First-principles data

Within TASK, cubic AuLaSn(110) (F-43m, no. 216) (12.2 Å film) is found to have a work function of 2.95 eV. Fe2HfF8 (I-42m) was studied in DFT (r2SCAN), where its largest spin moment on one atom equals 3.562 μB. tetragonal Ag3Al4Ca2Mg (P-4m2, no. 115) was studied in DFT-PBEsol, where its density of states within about 0.4 eV of the Fermi level equals 0.500 states/eV per atom. LaZrCo10 (Pmmm) was studied in v2-sregTM, where its density of states within about 0.4 eV of the Fermi level equals 1.106 states/eV per atom, its spin polarisation near the Fermi level equals -66.33 % and its largest spin moment on one atom equals 1.562 μB. Within rMS-RPBEl, Pt substituting for Co (PtCo) (site 5 of 5) in trigonal Co5Fe2Ni3 (P3m1, no. 156) (20% Pt) is found to have a density of states within about 0.4 eV of the Fermi level of 1.037 states/eV per atom, a spin polarisation near the Fermi level of -66.11 %, a net spin moment of the cell of 14.53 μB and a largest spin moment on one atom of 2.641 μB. A neutral In-on-As antisite (InAs) in hexagonal AsC2InTa4 (P-6m2, no. 187) (32-atom cell, from the pure elements) was studied in hybrid DFT (HSE06) (remark: doubtful: it includes the strain energy of another functional's geometry), where its formation energy equals 2.17 eV. Within DFT (r2SCAN), Ti3FeCoIr (I4/mmm) is found to have a volume of 13.9 Å³ per atom. Within r2SCAN+D3(BJ)-ATM, the (11-20) surface of KPF6 (R-3) (11.0 Å film) is found to have an ionization potential of 9.67 eV. I substituting for Se (3-fold site) in orthorhombic Sb2Se3 (Pnma) (1 in 24) was studied in rev-vdW-DF2, where its calculated widest gap near the Fermi level equals 0.682 eV and its calculated gap between filled and empty levels equals 0.000 eV. When undoped Sb2Se3 (Pnma) is measured, the band gap is 1.2 eV (300 K). The (010) surface of CrRh5 (Cmmm) (22.4 Å film) was studied in DFT (r2SCAN), where its surface energy equals 2.45 J/m². A neutral Al-on-Si antisite (AlSi) in tetragonal Al3LaSi (I4mm, no. 107) (25-atom cell, from the pure elements) was studied in r2SCAN+rVV10 (remark: doubtful: it includes the strain energy of another functional's geometry), where its formation energy equals 0.10 eV. monoclinic Cd4Mg2Se5Te (Cm, no. 8) was studied in DFT-PBEsol, where its formation energy equals -0.71 eV per atom. Within PBEsol+SOC, Co substituting for Nb (CoNb) (4-fold site) in gamma-N3Nb4 (12.5% Co) is found to have a density of states within about 0.4 eV of the Fermi level of 0.490 states/eV per atom, a net spin moment of the cell of 1.529 μB, a largest spin moment on one atom of 1.335 μB and a largest orbital moment on one atom, in size of 0.071 μB. monoclinic CO3Tl2(001) (C2/m, no. 12) (19.2 Å film) was studied in DFT (LDA), where its electron affinity equals 3.14 eV. Within hybrid DFT (HSE06), Pb substituting for Al (PbAl) (11-fold site) in δ-Al3Pd2 (1 in 27) is found to have a substitution energy of 1.59 eV. Within HSEsol, hexagonal AlNiYb(10-10) (P-62m, no. 189) (5.7 Å film) (remark: doubtful) is found to have a density of states within about 0.2 eV of the Fermi level of 0.374 states/eV per atom. tetragonal AlInP2 (P-4m2, no. 115) was studied in r2SCANh, where its calculated widest gap near the Fermi level equals 2.390 eV and its calculated gap between filled and empty levels equals 2.390 eV. When Al0.5In0.5P (alloy, F-43m) is measured, the smallest direct gap is 2.69 eV (film, 5 K). Within DFT-PBEsol, tetragonal CuRh8 (I4/mmm, no. 139) is found to have a calculated band gap of 0.00 eV. monoclinic AgCu9(100) (C2/m, no. 12) (8.1 Å film) was studied in DFT (r2SCAN) (remark: doubtful), where its density of states within about 0.2 eV of the Fermi level equals 0.359 states/eV per atom. Within SevenNet-l3i5 (machine-learned potential), Pt2GeSn (Pmmn) (remark: without LO-TO splitting) is found to have a highest zone-center phonon frequency of 199 cm⁻¹. Bi substituting for Ga (BiGa) in SC16 AsGa (1 in 16) was studied in r2SCAN+D3(BJ), where its substitution energy equals 1.31 eV. Within MACE-MPA-0 (machine-learned potential), tetragonal Al3Co2Rh (P4/mmm, no. 123) is found to have a formation energy of -0.76 eV per atom. Within hybrid DFT (HSE06), tetragonal GeHfY (P4/nmm, no. 129) is found to have a density of states within about 0.4 eV of the Fermi level of 0.561 states/eV per atom. Within hybrid DFT (HSE06), the (10-10) surface of Mg5Bi (P-62m) (4.8 Å film) is found to have a work function of 3.55 eV. Within DFT (r2SCAN), hexagonal FeGaIr (P-62m, no. 189) is found to have a lattice constant a of 7.158 Å and a lattice constant c of 2.840 Å. A slab cut parallel to the (100) plane of F6K2NaSc (about 12 Å thick, with Br for the outermost F) was studied in N12, where its ionization potential equals 6.94 eV. Within DFT (LDA), trigonal In2Sn7(10-10) (P-31m, no. 162) (19.7 Å film) is found to have a calculated band gap of 0.00 eV. Within DFT (r2SCAN), a neutral Cr-on-Fe antisite in Mo2Cr3Fe (R-3m) (24-atom cell) is found to have a density of states within about 0.4 eV of the Fermi level of 1.255 states/eV per atom. The neutral N vacancy (VN) in hexagonal N2RaTh (P6_3/mmc, no. 194) (32-atom cell, from the pure elements) was studied in DFT-PBEsol, where its formation energy equals 2.30 eV. hexagonal AsBaPd (P-6m2, no. 187) was studied in r2SCAN+SOC, where its density of states within about 0.2 eV of the Fermi level equals 0.575 states/eV per atom and its mean Fermi velocity equals 4.795 10⁵ m/s. Within SOGGA, orthorhombic BrCl5KRbTi (Imm2, no. 44) is found to have a formation energy of -1.79 eV per atom. Within HISS, orthorhombic SSn2Te(010) (Pmc2_1, no. 26) (9.2 Å film) is found to have an ionization potential of 5.40 eV.